First-principles data

1. HfAg2In (Fm-3m): PBEsol calculated bandgap energy 0.00 eV
2. NbMoCo6 (P-6m2): PW91 calculated bandgap energy 0.00 eV
3. ordered Sc₀.₅Ga₀.₅N (P3m1): PBE calculated bandgap energy 2.23 eV
4. strontiofluorite (strontium difluoride), (001) biaxial strain, ε = -3.6%: HSE06@PBE calculated bandgap energy 9.15 eV
5. Al₃As₂Sb (I4̄m2): PBE0 calculated bandgap energy 2.45 eV
6. perovskite-type YRh3B (Pm-3m), on the lattice of LaRh3B: r2SCAN calculated bandgap energy 0.00 eV [expt.: unstrained YRh3B (Pm-3m): band gap 0 eV (a metal, no gap)]
7. Cu (copper) (Fm3̄m), at p = 8 GPa: r2SCAN calculated bandgap energy 0.00 eV [expt.: Cu (Fm-3m) at ambient pressure: band gap 0 eV (a metal, no gap)]
8. GaN₃Sc₂ (P3̄m1): HSE06 calculated bandgap energy 1.86 eV